First-principles data

Formula; Space group; Case; Method; Remark; Result; experiment
NaBiHf2O6; Imm2, #44; +2% axial strain in the [001] direction; MACE-MPA-0 (machine-learned potential); -; atomic volume 14 Å^3/atom; -
Sc2Hf2O7; C2/m, #12; -; TM; -; direction-averaged hole mass mh (harmonic mean) 1.912 mₑ; -
trigonal BaSi2; P-3m1, #164; [0001]–[1-100] shear strain: +3.6%; HSE06; without LO-TO splitting; highest-frequency Γ mode without LO–TO splitting 419 cm^-1; BaSi2 (orthorhombic, Pnma): highest zone-centre phonon 486 cm⁻¹ (film, Raman microscopy)
TaMoCN; R3m, #160; using the TaNbCN cell parameters; HSE06; -; computed band gap Eg 0.0 eV; -
MnGaGe; P4/nmm, #129; (100) biaxial strain, ε = -3.6%; HSE06; doubtful; "energy relative to the unstrained structure 28.38 meV/atom; mean in-plane stress (negative in compression) -7.683 GPa"; -
Ba3La4O9; R3, #146; -; r2SCAN; -; ε(0) 29; -
TiZnB; P-3m1; -; r2SCAN; -; ρ(300 K) 37 uOhm cm; -
ZnGa2SnN4; I-4, #82; -; PET-OMAD-S+D3(BJ) (machine-learned potential); -; ΔHf -0.4 eV per atom; -
Ti2WRu; Fm-3m, #225; -; PBEsol; -; "second-order elastic constant C44 57.95 GPa; unscreened plasma energy averaged over polarisation directions 7.256 eV; orientationally averaged ρλ figure of merit 6.063 10⁻¹⁶ Ω m²; polycrystalline Poisson's ratio ν (Hill average) 0.357; longitudinal sound velocity vl (polycrystalline) 5.371 km/s; polycrystalline shear wave velocity 2.533 km/s"; -
Cd3Mg3S4Se2; P3m1, #156; -; N12-SX; -; computed band gap Eg 2.9 eV; -
Mg2Cd3SeS4; Cm, #8; -; r2SCAN; -; ε(0) 8; -
TaNi2Si2; I4/mmm, #139; -; PBEsol; -; "second-order elastic constant C33 336.1 GPa; second-order elastic constant C44 90.55 GPa; polycrystalline Poisson's ratio ν (Hill average) 0.330; longitudinal sound velocity vl (polycrystalline) 5.938 km/s; polycrystalline shear wave velocity 2.994 km/s; Debye characteristic temperature from elastic data 429.7 K"; -
Ga2AlP2Sb; I-4m2, #119; -; PBEsol; -; "second-order elastic constant C13 52.80 GPa; second-order elastic constant C33 106.9 GPa; second-order elastic constant C44 50.31 GPa; polycrystalline Poisson's ratio ν (Hill average) 0.261; empirically predicted hardness HV 6.204 GPa; longitudinal sound velocity vl (polycrystalline) 5.466 km/s"; -
TaNbAs4; Cm, #8; +3% axial strain in the [001] direction; r2SCAN; -; atomic volume 18 Å^3/atom; -
HfZr3Cl8; R3m; -; r²SCAN+D3(BJ); -; softest optical mode frequency at q = 0 (negative if unstable) 126.8 cm^-1; -
In3AlAs4; P3m1, #156; (0001) biaxial strain, ε = +1.5%; DD-RSH-CAM; -; computed smallest valence-to-conduction band gap at the same k-point 0.770 eV; -